PET-OMat-S (machine-learned potential) predicts that Li₂MnN₂ [P3̄m1] (+1.5% strain along [11̄00], no Poisson relaxation) (remark: without LO-TO splitting) has a highest-frequency Γ mode without LO–TO splitting of 655 cm-1.

MACE-MPA-0 (machine-learned potential) gives YInN₂ [P4/mmm] (remark: without LO-TO splitting) a highest-frequency Γ mode without LO–TO splitting of 431 cm-1.

r²SCAN predicts that Cr₃GaO [Pm3̄m] (remark: without LO-TO splitting) has a highest-frequency Γ mode without LO–TO splitting of 552 cm-1.

PET-OMat-S (machine-learned potential) gives Ti₆FeTeS [P6̄] (remark: without LO-TO splitting) a highest-frequency Γ mode without LO–TO splitting of 300 cm-1.

PBE+D3 predicts that β-indium(II) selenide [P6₃/mmc] (remark: without LO-TO splitting) has a highest-frequency Γ mode without LO–TO splitting of 224 cm-1. Experiment gives it a highest zone-centre phonon of 227 cm⁻¹ (micro-Raman at room temperature).

PBEsol gives xenotime yttrium(III) phosphate [I4₁/amd] (shear strain of +6.75% between the [100] and [001] directions) (remark: without LO-TO splitting) a highest-frequency Γ mode without LO–TO splitting of 1045 cm-1. In the lab, unstrained YPO4 (I41/amd) shows a highest zone-centre phonon of 1056 cm⁻¹ (295 K, micro-Raman).

PBE predicts that Cs₂SbNbO₆ [P4/mmm] (remark: without LO-TO splitting) has a highest-frequency Γ mode without LO–TO splitting of 531 cm-1.

PET-OMat-S (machine-learned potential) predicts that CaGe₄S₅ [I4/mmm] (remark: without LO-TO splitting) has a highest-frequency Γ mode without LO–TO splitting of 278 cm-1.

SevenNet-l3i5 (machine-learned potential) predicts that Cu₂InGaO₄ [P3̄m1] (remark: without LO-TO splitting) has a highest-frequency Γ mode without LO–TO splitting of 692 cm-1.

PBE gives Hg₂ZnSe₃ [I4̄m2] (remark: without LO-TO splitting) a highest-frequency Γ mode without LO–TO splitting of 185 cm-1.

PBE+D3(BJ) predicts that t-tellurium (at 4 GPa) (remark: without LO-TO splitting) has a highest-frequency Γ mode without LO–TO splitting of 132 cm-1. In experiments on Te (P3221) at ambient pressure, the highest zone-centre phonon is 141 cm⁻¹ (Raman at room temperature).

Stillinger-Weber (force field) predicts that a freestanding sheet of molybdenum(IV) sulfide (uniaxial Δa/a_0 = -0.5%, with a the shortest lattice vector) (remark: without LO-TO splitting) has a highest-frequency Γ mode without LO–TO splitting of 505 cm-1.

SevenNet-0 (machine-learned potential) gives Hg₂AsCl [R3m] (remark: without LO-TO splitting) a highest-frequency Γ mode without LO–TO splitting of 175 cm-1.

r²SCAN predicts that SrTl [Pm-3m] (remark: without LO-TO splitting) has a highest-frequency Γ mode without LO–TO splitting of 91 cm-1.

LDA gives a freestanding sheet of cobalt dichloride (remark: without LO-TO splitting) a highest-frequency Γ mode without LO–TO splitting of 284 cm-1.

PET-OMAD-S (machine-learned potential) gives ZrVN₂ [P3m1] (in the NbVN₂ lattice) (remark: without LO-TO splitting) a highest-frequency Γ mode without LO–TO splitting of 622 cm-1.

GFN1-xTB (tight binding) predicts that Al₅NP₃As [Imm2] (remark: without LO-TO splitting) has a highest-frequency Γ mode without LO–TO splitting of 438 cm-1.

PBE gives dolomite-type CaB₂SnO₆ (remark: without LO-TO splitting) a highest-frequency Γ mode without LO–TO splitting of 1195 cm-1.

PBEsol gives HgZnSeTe [R3m] (remark: without LO-TO splitting) a highest-frequency Γ mode without LO–TO splitting of 183 cm-1.

PBE+D3(BJ) gives SnPbO2 [P4mm] (remark: without LO-TO splitting) a highest-frequency Γ mode without LO–TO splitting of 429 cm-1.

CHGNet 0.3.0 (machine-learned potential) gives tetragonal zirconium oxide (remark: without LO-TO splitting) a highest-frequency Γ mode without LO–TO splitting of 580 cm-1. Experimentally, ZrO2 (P42/nmc) has a highest zone-centre phonon of 648 cm⁻¹ (tetragonal, powder, Raman spectroscopy).

PBE gives SrMg [Pm3̄m] (at 1 GPa) (remark: without LO-TO splitting) a highest-frequency Γ mode without LO–TO splitting of 176 cm-1.

PBEsol predicts that Sn3SiO8 [C2] (remark: without LO-TO splitting) has a highest-frequency Γ mode without LO–TO splitting of 856 cm-1.

r²SCAN predicts that K2MgH4 [I4/mmm] (remark: without LO-TO splitting) has a highest-frequency Γ mode without LO–TO splitting of 1186 cm-1.